{"formula": "Hf₃C₂O", "sg": "#164", "xc": "r2SCAN", "remark": "without LO-TO splitting", "highest Γ-point phonon frequency [cm^-1]": 631}
{"formula": "tetragonal SiS2", "sg": "I-42d", "case": "-0.8% biaxial strain in the (001) plane", "xc": "PBE0-1/3", "calculated bandgap energy [eV]": 5.5}
{"formula": "Rb₂AcBiS₄", "sg": "#10", "case": "at a pressure of 2 GPa", "xc": "r2SCAN", "cell length a [angstrom]": 7.350, "lattice constant b [angstrom]": 4.260, "c-axis lattice parameter [angstrom]": 7.947, "crystallographic density D_x [g/cm³]": 5.159, "average nearest-neighbor distance ⟨d_NN⟩ [angstrom]": 2.983, "minimum first-shell distance around Rb [angstrom]": 3.258}
{"formula": "BaTaN₃", "sg": "#63", "xc": "HSE06", "V/N [Å³/atom]": 18}
{"formula": "NiAu₃", "sg": "#123", "xc": "revTPSS", "ΔH_f [eV/atom]": 0.0}
{"formula": "SrMg₂Ti₂O₇", "sg": "#44", "case": "ε_[100] = -1%, uniaxial", "xc": "r2SCAN", "lowest optical phonon frequency at Γ (imaginary shown as negative) [cm^-1]": -65.51, "ε_∞ (isotropic average)": 4.550, "static refractive index n(0) averaged over directions": 2.133}
{"formula": "Ga₅P₄Sb", "sg": "#44", "xc": "GFN1-xTB (tight binding)", "V/N [Å³/atom]": 24}
{"formula": "BaC2", "sg": "C2/m", "xc": "optB88-vdW", "V/N [Å³/atom]": 23}
{"formula": "Hf₈Fe₃Ni", "sg": "#89", "xc": "r2SCAN", "density of states N(E) averaged over approximately E_F ± 0.4 eV [states/eV per atom]": 0.877, "VRH shear modulus G [GPa]": 41.04, "modulus of elasticity (Hill average) [GPa]": 112.2, "elastic stiffness constant C11 [GPa]": 200.6, "elastic stiffness constant C12 [GPa]": 164.4, "elastic stiffness constant C13 [GPa]": 76.84}
{"formula": "In₂Al₂NAs₃", "sg": "#38", "xc": "PET-OMAD-S (machine-learned potential)", "lowest optical phonon frequency at Γ (imaginary shown as negative) [cm^-1]": 30.03}
{"formula": "NaAuO2", "sg": "Cmcm", "xc": "r2SCAN", "calculated bandgap energy [eV]": 1.4}
{"formula": "CdZnSSe", "sg": "Pmm2", "case": "+2.4% biaxial strain in the (001) plane", "xc": "HSE06", "calculated bandgap energy [eV]": 2.0, "experiment": "Cd0.5Zn0.5S0.5Se0.5 (wurtzite, P63mc): band gap 2.45 eV (film, 300 K, optical transmission)"}
{"formula": "ScPt₆Al", "sg": "#123", "xc": "BEEF-vdW", "V/N [Å³/atom]": 16}
{"formula": "Zr4CdGa", "sg": "I422", "case": "+2% uniaxial strain along [110], other dimensions held", "xc": "MACE-MPA-0 (machine-learned potential)", "lowest optical phonon frequency at Γ (imaginary shown as negative) [cm^-1]": 44.64}
{"formula": "beta-InSe", "case": "ε_[11̄00] = +1%, uniaxial", "xc": "rVV10", "V/N [Å³/atom]": 31}
{"formula": "Ti₂W₂Ru", "sg": "#139", "xc": "r2SCAN", "density of states N(E) averaged over approximately E_F ± 0.2 eV [states/eV per atom]": 0.570}